When Fe1 O6 Sr1 Te1 in C2 is calculated with hybrid DFT (HSE06), the cell volume per atom is 13.6 A^3/atom. When ordered Hf0.5Zr0.5C in R-3m is calculated with DFT (r2SCAN), the bulk modulus K is 238 GPa. We ran DFT (r2SCAN) on Ga7 Pd12 Sr2 in P-6 and found that its bulk modulus K is 122 GPa. We ran DFT (r2SCAN) on Nd1 Pt3 in Pm-3m and found that its G is 63 GPa and its elastic modulus is 169 GPa. When the (210) facet of Co1 Mn1 in Pm-3m is calculated with DFT (r2SCAN), the work function φ is 4.04 eV. When Nb4 Si3 V1 in I4/mcm is calculated with DFT (r2SCAN) (remark: the magnetic order is undecided), the maximum local magnetic moment is 0.40 μB, the magnetic polarization J is 0.00 T, the magnitude of the spin polarisation P at the Fermi energy is 0.00 % and the energy gain of the FM state over the most stable alternative spin configuration is -1 meV per magnetic atom. When Mn1 Na2 Se2 in Ibam (start: HSE06) is calculated with spin-polarised G0W0 from HSE06 (with r²SCAN+U's spin-orbit coupling added), the fundamental gap from one-shot GW on top of HSE06 including spin–orbit effects is 3.80 eV, the splitting between majority- and minority-spin CBMs (HSE06-based G0W0, SOC included) is 0.00 eV and the E(lowest empty d) − E_CBM (G₀W₀/HSE06 + SOC) is 1.02 eV. In experiments on Ca1 Mn2 Sb2 (P-3m1), the bulk modulus is 42 GPa (single crystal, single-crystal XRD in a diamond anvil cell below 5.4 GPa). We ran r²SCAN+rVV10 on Ca1 Mn2 Sb2 in P-3m1 and found that its bulk modulus K is 48 GPa.